Computed values

Q: What does r2SCAN give for MoMnNi6 in P-6m2?
A: The calculated band gap is 0.00 eV.

Q: What does r²SCAN+rVV10 give for Sn2ZnO3 in P21/m?
A: The calculated band gap is 0.78 eV.

Q: What does r2SCAN give for R-Nb2O5 in C2/m (-0.75% biaxial strain in the (100) plane)?
A: The volume is 13.9 Å³/atom.
Experimentally, unstrained Nb2O5 (C2/m) has a volume of 14.64 Å³/atom (diffraction).

Q: What does evGW@r²SCAN give for CrFCl2 in Immm, No. 71?
A: The calculated band gap is 5.66 eV.

Q: What does PBEsol give for GaIn5Co8Cr2 in I4/mmm, No. 139?
A: The net moment is 0.46 μB/atom.

Q: What does LDA give for CuNiBa6 in P-31c, No. 163?
A: The density of states within about 0.4 eV of the Fermi level is 0.952 states/eV per atom.

Q: What does PBEsol give for Cr2Ca6O in Fm-3m, No. 225 (remark: not the ground state)?
A: The density of states within about 0.2 eV of the Fermi level is 0.750 states/eV per atom, the spin polarisation near the Fermi level is -16.76 %, the shear modulus (Hill average) is 15.96 GPa, the Young's modulus (Hill average) is 41.14 GPa, the elastic constant C11 is 42.87 GPa and the elastic constant C12 is 27.21 GPa.

Task: estimate the PBEsol result for Pd12NbZrSb2 in I4/mmm, No. 139 (uniaxial strain ∥ [100]: +1.6%).
Answer: volume 15.7 Å³/atom

Task: estimate the vdW-DF-C09 result for VHgC4N4S4 in I-4, No. 82.
Answer: largest spin moment on one atom 1.254 μB

Q: What does r²SCAN+D4 give for Ag7Zn3 in C2/m (-2% biaxial strain in the (001) plane)?
A: The calculated band gap is 0.00 eV.

Task: estimate the HSE06 result for Al2LiIO6 in R3, No. 146 (in the LiNi2IO6 lattice).
Answer: calculated smallest direct gap 4.728 eV

Q: What does B3PW91 give for Cu2LiNa2FrP2 in C2/m, No. 12 (at a pressure of 4 GPa) (remark: doubtful)?
A: The onset of strong absorption (10 per μm) is 2.163 eV, the reflectance at 589 nm is 32.15 %, the refractive index at 589 nm is 3.574, the extinction coefficient at 589 nm is 0.384, the refractive index at 193 nm is 1.552 and the extinction coefficient at 193 nm is 1.835.

Task: estimate the HSE06 result for Y2LaO4I in P4/mmm, No. 123 (in the LaBi2O4I lattice).
Answer: calculated band gap 3.50 eV

Q: What does HSE06 give for Ag2O3 in Fdd2, No. 43 (-1% equibiaxial strain in (100))?
A: The calculated band gap is 1.72 eV.

Task: estimate the r2SCAN result for Si3Ge7 in I-4m2, No. 119 (uniaxial strain ∥ [100]: +0.8%).
Answer: calculated smallest direct gap 0.472 eV

Q: What does LC-ωPBE give for CrBaLi2O4 in I-42m, No. 121?
A: The bulk modulus is 85 GPa.

Task: estimate the SevenNet-0 (machine-learned potential) result for MoNi4 in I4/m.
Answer: shear modulus (Hill average) 56.10 GPa, Young's modulus (Hill average) 154.9 GPa, elastic constant C11 275.3 GPa, elastic constant C12 180.5 GPa, elastic constant C13 197.3 GPa and elastic constant C33 246.3 GPa
In experiments on Ni0.8Mo0.2 (alloy, Fm-3m), the Young's modulus is 189 GPa (film, electrodeposited, 29 wt% Mo, about 6 nm grains, nanoindentation).

Task: estimate the PET-OMAD-S (machine-learned potential) result for Ga2InSc2N5 in I4mm, No. 107.
Answer: energy of formation -0.83 eV/atom

Task: estimate the mBEEF result for Ni6Ti4ScMg in I4/mmm, No. 139 (uniaxial strain ∥ [110]: -0.8%).
Answer: calculated band gap 0.00 eV

Task: estimate the HISS result for InCuAu2 in Fm-3m, No. 225 (remark: doubtful: it includes the strain energy of another functional's geometry).
Answer: energy relative to the Pmmn structure 5.10 meV/atom

Task: estimate the PBEsol result for CdS in P3m1, No. 156.
Answer: energy of formation -0.62 eV/atom
Experiment gives CdS (greenockite, P63mc) a formation enthalpy of -161.9 kJ/mol (298.15 K).

Task: estimate the PET-OMat-S (machine-learned potential) result for In2Ga2Co3 in R-3m, No. 166 (+1.5% equibiaxial strain in (10-10)).
Answer: energy relative to the unstrained cell 3.929 meV/atom and mean in-plane stress, positive in tension 2.711 GPa

Task: estimate the HSE06 result for SnAu in R-3m (remark: doubtful: it relaxed to a cell whose proportions differ from the given one's by over 8%).
Answer: volume 22.5 Å³/atom
As measured, SnAu (P63/mmc) has a volume of 22.35 Å³/atom (diffraction).

Task: estimate the r2SCAN result for Ag3AlF8 in C222 (-1% uniaxial strain along [100]).
Answer: density of states within about 0.4 eV of the Fermi level 0.491 states/eV per atom, energy relative to the unstrained cell 0.261 meV/atom and uniaxial stress, positive in tension -0.292 GPa

Q: What does PBEsol give for TaNb3Pt4Si4 in Pm?
A: The density of states within about 0.4 eV of the Fermi level is 0.568 states/eV per atom.

Task: estimate the MACE-MPA-0 (machine-learned potential) result for Mn3CdO4 in Pmmm (remark: not the ground state).
Answer: volume 12.2 Å³/atom

Task: estimate the PBEsol result for Al2Cr5CN2 in R-3m, No. 166 (ferromagnetic (11-20) planes stacked antiferromagnetically).
Answer: density of states within about 0.4 eV of the Fermi level 0.795 states/eV per atom, largest spin moment on one atom 1.915 μB and energy relative to the ferromagnetic start -18.23 meV per Cr atom

Q: What does PET-OMat-S (machine-learned potential) give for Ca3SrGe6 in Pm, No. 6?
A: The volume is 29.0 Å³/atom.

Q: What does PBEsol give for CoAu2In2 in P3m1?
A: The energy of formation is -0.01 eV/atom.

Task: estimate the MACE-MPA-0 (machine-learned potential) result for CaMn2NP in Cmcm (remark: without LO-TO splitting).
Answer: top optical phonon 563 cm-1

Task: estimate the PBEsol result for Al4B3P3As4 in R3m (+1.5% uniaxial strain along [0001], other dimensions held).
Answer: energy relative to the unstrained cell 2.841 meV/atom and uniaxial stress, positive in tension 3.394 GPa

Task: estimate the LAK result for RhBaO6I in P312, No. 149.
Answer: volume 15.6 Å³/atom